Computed values

crystal  symmetry  system  functional  calculated fundamental gap including spin–orbit effects [eV]  experimental value
CuGaSeS  No. 24  -  derived from HSE06 and from r2SCAN's bands fitted to HSE06's (with spin-orbit coupling)  1.72  CuGaSeS (I-42d): band gap = 2.08 eV (experimental value quoted from Samanta)
ZnAl2As4  Pna21  temperature: 300, bands: hse06, carriers: holes, doping: 19  derived from HSE06 and from r2SCAN's bands fitted to HSE06's (with spin-orbit coupling)  1.87  -